First-principles data

When F1 H2 K3 [P-3m1] is calculated with GW (G₀W₀@r2SCAN), the computed energy band gap is 6.5 eV.

When rhombohedral WS2 (+4.5% shear strain between [1-100] and [11-20]) is calculated with r2SCAN+D3(BJ) (remark: without LO-TO splitting), the maximum zone-center phonon frequency (no LO-TO splitting) is 439 1/cm. In the lab, unstrained WS2 (P63/mmc) shows a highest zone-centre phonon of 438.3 cm⁻¹ (powder, 300 K, infrared reflectance).

We ran HSE06 on Lu1 Pd2 Si2 [I4/mmm] (remark: doubtful: it includes the strain energy of another functional's geometry) and found that its formation energy per atom is -1.0 eV atom⁻¹.

We ran SevenNet-0 (machine-learned potential) on HfTaNbC3 [Imm2] (remark: without LO-TO splitting) and found that its maximum zone-center phonon frequency (no LO-TO splitting) is 568 1/cm.

When Bi2 Ca4 O1 [I4/mmm] (+3% shear strain between [100] and [001]) is calculated with r2SCAN+D3(BJ)-ATM, the minimum optical phonon frequency ω_min at the Γ point (imaginary modes negative) is 62.74 1/cm, the average high-frequency dielectric constant is 8.717 and the n_avg (long-wavelength limit, mean over directions) is 2.952.

We ran WC on Ba1 S5 Sr4 [I4/mmm] and found that its mean atomic volume is 28 Å3/atom.

We ran rVV10 on As4 Cu2 Ge1 Sn1 [I-4] (remark: doubtful: it includes the strain energy of another functional's geometry) and found that its CuGeAs2–CuSnAs2 mixing energy (I-42d endmembers as reference) is 2.817 meV atom⁻¹.

When Ru2 Ta2 W3 [R-3m] is calculated with r²SCAN, the near-Fermi-level density of states (DOS, window half-width ≈ 0.2 eV) is 0.776 states/eV per atom.

We ran HISS on SrCaAu2Ga2 [P-3m1] (-0.75% uniaxial strain along [1-100]) and found that its mean atomic volume is 23 Å3/atom.

We ran r²SCAN on Cd2 Pb1 Se4 Zn1 [I-42m] and found that its mean atomic volume is 29 Å3/atom.

When Hf2RhAu3 [P4mm] (+1% uniaxial strain along [110]) is calculated with LDA, the near-Fermi-level density of states (DOS, window half-width ≈ 0.2 eV) is 0.446 states/eV per atom, the strain energy is 1.461 meV atom⁻¹ and the uniaxial stress (tension positive) is 2.791 GPa.

We ran HSE06 on Ba2Pd3Ga [Pmm2] and found that its bulk elastic modulus is 49 GPa.

When Fe1 Ir1 Mn1 Sn1 [Pmmm] is calculated with GGA-PBEsol, the Poisson's ratio (Voigt–Reuss–Hill average) is 0.309, the vL (polycrystal) is 4.724 km s⁻¹, the aggregate shear-wave velocity VS is 2.485 km s⁻¹ and the Debye temperature from elastic constants is 340.0 K.

We ran optB88-vdW on As1 Bi1 Hf4 Sb2 Ti4 [Amm2] and found that its mean atomic volume is 20 Å3/atom.

When Hf2 S1 [P63/mmc] (+2.4% biaxial strain in the (10-10) plane, other dimensions held) is calculated with LDA, the computed energy band gap is 0.0 eV.

When H4 Se1 Te3 Tl4 [P1] is calculated with HSE06+D3, the crystal density is 6.021 g/cm³, the mean nearest-neighbor separation is 2.127 Å, the cell length a is 4.379 Å, the b-axis lattice constant is 7.553 Å, the unit cell dimension c is 11.48 Å and the average bond length from Se to its 9 closest atoms is 3.283 Å.

When Cs2RbIrCl6 [Fm-3m] is calculated with vdW-DF3-opt2, the mean atomic volume is 31 Å3/atom.

We ran HSE06 on BaRh3Ga2 [P6/mmm] and found that its computed energy band gap is 0.0 eV.

When Ag1 Mo4 [P-1] is calculated with r²SCAN, the cell length a is 3.197 Å, the b-axis lattice constant is 5.244 Å, the unit cell dimension c is 5.247 Å, the crystal density is 10.22 g/cm³, the mean nearest-neighbor separation is 2.705 Å and the average bond length from Ag to its 14 closest atoms is 2.953 Å.

When Hg4 S1 Se2 Te1 [Cmmm] (on the lattice of Eu4SSe2Te) is calculated with LDA+U+SOC, the near-Fermi-level density of states (DOS, window half-width ≈ 0.2 eV) is 0.626 states/eV per atom.

When Al3 N4 Sc1 [Pm] (+3% biaxial strain in the (100) plane) is calculated with DD-RSH-CAM, the computed energy band gap is 4.8 eV.

When rhombohedral GdOF is calculated with HSE06, the mean atomic volume is 14 Å3/atom.

We ran MS0 on Bi2 O2 Sr2 Te3 [C2/m] and found that its formation energy per atom is -1.4 eV atom⁻¹.

When LiZnPO4 [I-4] is calculated with GGA-PBEsol, the formation energy per atom is -2.2 eV atom⁻¹.

When La4 O1 [Pm-3m] is calculated with MACE-MPA-0 (machine-learned potential), the minimum optical phonon frequency ω_min at the Γ point (imaginary modes negative) is 70.13 1/cm.

When SrTiIr [P4/nmm] is calculated with GGA-PBEsol, the near-Fermi-level density of states (DOS, window half-width ≈ 0.2 eV) is 1.101 states/eV per atom, the ħω_p (directional average) is 2.550 eV, the in-plane Drude plasma frequency is 3.007 eV, the unscreened plasma frequency along c is 1.196 eV, the product of resistivity and electron mean free path, averaged over directions is 20.26 10⁻¹⁶ Ω m² and the ab-plane ρ × λ is 14.90 10⁻¹⁶ Ω m².

We ran MACE-MPA-0+D3(BJ) (machine-learned potential) on InGaS3 [Cmc21] and found that its mean atomic volume is 22 Å3/atom.

We ran PET-OMat-S+D3(BJ) (machine-learned potential) on Mg1 Te1 [R-3m] (remark: without LO-TO splitting) and found that its maximum zone-center phonon frequency (no LO-TO splitting) is 261 1/cm.

We ran r²SCAN on MgZn3O4 [I4/mmm] and found that its computed energy band gap is 2.0 eV. Measurements on MgZn3O4 (alloy, P63mc) find a band gap of 3.83 eV (film, optical absorption).

We ran HSE06 on Ag1 Cu3 Mg4 Sb4 [P-43m] and found that its near-Fermi-level density of states (DOS, window half-width ≈ 0.4 eV) is 0.086 states/eV per atom.

We ran SCAN on Mo1 Ru2 Zn1 [Fm-3m] (at 10 GPa) and found that its near-Fermi-level density of states (DOS, window half-width ≈ 0.2 eV) is 0.170 states/eV per atom and its average Fermi velocity is 5.142 10⁵ m/s.

When Cu1 O3 Sr2 [Immm] is calculated with GGA-PBEsol (remark: without LO-TO splitting), the maximum zone-center phonon frequency (no LO-TO splitting) is 525 1/cm.